DFT results

AlTi5Zn4 (P4/mmm), (110) surface plane, thickness t = 7.9 Å by PBEsol -> surface energy σ 1.92 J/m^2
Ag3Cu2 (I4/mmm), (110) surface plane, thickness t = 4.0 Å by PBEsol (remark: doubtful) -> density of states N(E) averaged over approximately EF ± 0.2 eV 0.275 states/eV per atom
SrCuInSe3 (P21/m) by rMS-RPBEl (remark: doubtful: it includes the strain energy of another functional's geometry) -> ΔEf -0.87 eV/atom
BaBi3 (Pm-3m) by HISS (remark: doubtful) -> mean Fermi speed 8.047 10⁵ m/s
AlNaP2Se6, neutral V_Al defect in a sheet, cell size N_atoms = 40 by TM -> work function Φ 6.06 eV
Ni2PdPt (R-3m), (11-20) surface plane, thickness t = 8.0 Å by HSE06 -> magnetization M 0.71 Bohr magnetons per atom
AlPd2Y2 (P4/mbm) by SevenNet-0 (machine-learned potential) -> C44 24.59 GPa, Poisson's ratio (Hill) 0.402, longitudinal wave velocity of the polycrystalline aggregate 4.129 km/s, transverse acoustic velocity vT in polycrystalline form 1.669 km/s, θD^el 202.1 K
TmBi2O4Cl (P4/mmm), neutral Bi vacancy, 32-atom cell by r2SCAN -> density of states N(E) averaged over approximately EF ± 0.4 eV 0.391 states/eV per atom, spin polarisation near the Fermi level -55.01 %, total magnetic moment per cell 10.96 μ_B, maximum spin magnetic moment on a single atom 2.142 μ_B
FO31Si4Zr12 (Cm) by PBEsol (remark: doubtful: the moment doesn't fit the electron count, so bands are partly filled on this k-mesh) -> computed maximum gap around the Fermi energy 3.813 eV, computed E_LUMO − E_HOMO 0.000 eV
MgBi2O6 (P42/mnm), Hf substituting for Bi, 1 in 8 by HSE06 -> computed maximum gap around the Fermi energy 1.372 eV, computed E_LUMO − E_HOMO 0.000 eV [measured: undoped MgBi2O6 (P42/mnm): band gap 1.8 eV (powder, optical band gap)]
Al4BaZn3 (P4/mmm), Ge_Al defect, 1/16 substitution by HSE06 (remark: doubtful: it includes the strain energy of another functional's geometry) -> substitution energy 0.02 eV
IrNb8 (I4/mmm) by PET-OMAD-S (machine-learned potential) -> mean atomic volume 17.1 Å³/atom